{"formula": "monoclinic fergusonite LuNbO4", "xc": "SevenNet-0 (machine-learned potential)", "average volume per atom [Å³/atom]": 12.1}
{"formula": "ScInZr2C4", "sg": "Cmmm", "xc": "r²SCAN", "average volume per atom [Å³/atom]": 13.2}
{"formula": "ordered Mg0.2Cd0.4Hg0.4Te", "sg": "R3m, No. 160", "xc": "PET-OMat-S+D3(BJ) (machine-learned potential)", "average volume per atom [Å³/atom]": 34.5}
{"formula": "triclinic CaGe2O5", "case": "+1% biaxial strain parallel to (100)", "xc": "HSE06", "average volume per atom [Å³/atom]": 11.6, "experimental value": "unstrained CaGe2O5 (P-1): volume = 11.35 Å³/atom (diffraction)"}
{"formula": "Au2Si", "sg": "Fm-3m", "xc": "HSE06", "average volume per atom [Å³/atom]": 17.9}
{"formula": "Sr3VO4", "sg": "P2/c, No. 13", "xc": "r²SCAN", "average volume per atom [Å³/atom]": 15.0}
{"formula": "LaZrPd2Sb2", "sg": "P-3m1, No. 164", "xc": "PBEsol", "average volume per atom [Å³/atom]": 21.9}
{"formula": "CoSnCl5F", "sg": "P1", "case": "at 0.5 GPa", "xc": "HSE06", "average volume per atom [Å³/atom]": 21.7}
{"formula": "YAlN2", "sg": "P3m1, No. 156", "xc": "PBEsol", "average volume per atom [Å³/atom]": 14.1}
{"formula": "Sc2S3", "sg": "R-3, No. 148", "case": "at a pressure of 1 GPa", "xc": "SCAN+rVV10", "average volume per atom [Å³/atom]": 21.2}
{"formula": "ordered Mg0.5Zn0.5Se0.75Te0.25", "sg": "C2, No. 5", "xc": "PBE0", "average volume per atom [Å³/atom]": 26.2}
{"formula": "Sn2TaSe4Te2", "sg": "C2/m, No. 12", "case": "+1% biaxial strain parallel to (001)", "xc": "LDA", "average volume per atom [Å³/atom]": 25.8}
{"formula": "Te4As3PI4", "sg": "P3m1, No. 156", "xc": "r²SCAN+D3(BJ)", "average volume per atom [Å³/atom]": 31.4}
{"formula": "Ta4PdPt5", "sg": "Amm2", "xc": "PBEsol", "average volume per atom [Å³/atom]": 15.7}
{"formula": "MgSc2Ni", "sg": "P4/mmm", "xc": "r²SCAN", "average volume per atom [Å³/atom]": 19.5}
{"formula": "ZrV", "sg": "P4/nmm", "xc": "HSE03", "average volume per atom [Å³/atom]": 18.2}